First-principles data

| Compound | Space group | System | measured | Theory | Remark | Calculated band gap [eV] |
|---|---|---|---|---|---|---|
| GaBPSb | P3m1 | +3% biaxial strain in the (0001) plane, other dimensions held | - | B3PW91 | - | 1.56 |
| LaLuV2O8 | I-4m2 | - | - | DFT (LDA) | - | 2.94 |
| GaP | - | biaxially strained by +1.5% in the (001) plane | unstrained GaP (zincblende, F-43m): band gap = 2.25 eV (indirect) | rSCAN | - | 1.65 |
| fluorite-type PtGa2 | - | biaxially strained by +1% in the (110) plane | unstrained PtGa2 (CaF2 type, Fm-3m): band gap = 0 eV (a metal, no gap) | DFT (LDA) | - | 0.00 |
| BeZnS2 | P3m1, no. 156 | biaxially strained by -1.5% in the (0001) plane | - | HSE06@PBE | - | 4.08 |
| SnGeSi4 | I-4m2 | +4.5% biaxial strain in the (001) plane, other dimensions held | - | DFT-PBEsol | doubtful: the gap is so narrow that the bands may be crossed or inverted | 0.09 |
| Ta2RhAl5 | P4/mmm | - | - | DFT-PBE | - | 0.00 |
| B1 NaBr | - | pressurized to 4 GPa | NaBr (NaCl structure, Fm-3m) at ambient pressure: band gap = 7.5 eV (approximate value) | HSE06@PBE | - | 5.83 |
| LaVBN | P4/nmm, no. 129 | - | - | DFT-PBEsol | - | 0.00 |
| antifluorite Rb2S | - | uniaxially strained by +1.5% along [001] | - | DFT (r2SCAN) | - | 2.34 |
| GaN | - | -3% strain along the [0001] axis, no transverse cell relaxation | unstrained GaN (wurtzite, P63mc): band gap = 3.4 eV (at Γ) | DFT (LDA) | - | 2.12 |
| B3 BeS | - | - | band gap = 5.5 eV | r²SCAN0 | - | 5.02 |
| Hf2NbCN2 | P3m1 | - | - | vdW-DF-cx | - | 0.00 |
| AlN | - | pressurized to 2 GPa | AlN (hexagonal, P63mc) at ambient pressure: band gap = 6.3 eV | DFT-PBEsol | - | 4.19 |
| BaAlSiH | P3m1, no. 156 | uniaxially strained by -0.8% along [0001] | - | revPBE+D3(BJ) | - | 0.72 |
| ZnO | - | biaxially strained by -1% in the (0001) plane | unstrained ZnO (P63mc): band gap = 3.2 eV (bulk) | HSE06@PBE | - | 2.58 |
| half-Heusler YPtSb | - | - | band gap = 0.16 eV (high-temperature resistivity) | PBE0 | - | 1.43 |
| SiGeO4 | I4_1md, no. 109 | - | - | DFT-PBE | - | 2.68 |
| cuprite Cu2O | - | pressurized to 16 GPa | Cu2O (Pn-3m) at ambient pressure: band gap = 2.2 eV (direct) | hybrid DFT (HSE06) | - | 1.32 |
| breithauptite (NiSb) | P6_3/mmc, no. 194 | - | - | vdW-DF2 | - | 0.00 |
| Al2AsSb | P-4m2, no. 115 | pressurized to 2 GPa | - | PBE0 | - | 1.97 |
| Ir3Si | Pm-3m, no. 221 | - | - | AM05 | - | 0.00 |
| LaH | P6_3/mmc, no. 194 | - | - | DFT (r2SCAN) | - | 0.00 |
| AlB2N2P | I-4m2 | - | - | revTPSS | - | 1.00 |
| NaMgAs | P4/nmm, no. 129 | biaxially strained by -2% in the (001) plane | - | HSE06@PBE | - | 1.80 |
| PdBiSe | P2_13, no. 198 | - | band gap = 0 eV (a metal, no gap) | DFT (LDA) | - | 0.00 |
| fluorite-type CoSi2 | Fm-3m | at 5 GPa | - | LDA (VWN) | - | 0.00 |
| LiC | Immm, no. 71 | - | - | WC | - | 2.98 |
| cubic CdSe | F-43m, no. 216 | - | band gap = 1.7 eV (sphalerite, 300 K, direct) | GW (G0W0 from PBE) | - | 1.28 |
| zinc-blende BAs | - | - | band gap = 1.82 eV (zincblende) | hybrid DFT (HSE06) | - | 1.91 |
| B2 PdCu | - | - | band gap = 0 eV (metallic, no gap) | DFT-PBEsol | - | 0.00 |
| Na3OCl | Pm-3m | +1.5% biaxial strain in the (001) plane, other dimensions held | - | optB86b-vdW | - | 2.05 |